DFT results

## monoclinic Pt<sub>3</sub>V in P2<sub>1</sub>/m
MACE-MPA-0 (machine-learned potential) results
E<sub>form</sub>: -0.46 eV per atom
experiment: Pt3V (I4/mmm): formation enthalpy = -110 kJ/mol (direct synthesis calorimetry at 1473 K)

## Co6NiCu3 in P3m1
HSE03 results
mean density of states in a window of roughly ±0.4 eV centred on E<sub>F</sub>: 0.377 states/eV per atom
spin polarisation near the Fermi level: -36.67 %
max. atomic spin moment m<sub>s</sub>: 2.146 Bohr magnetons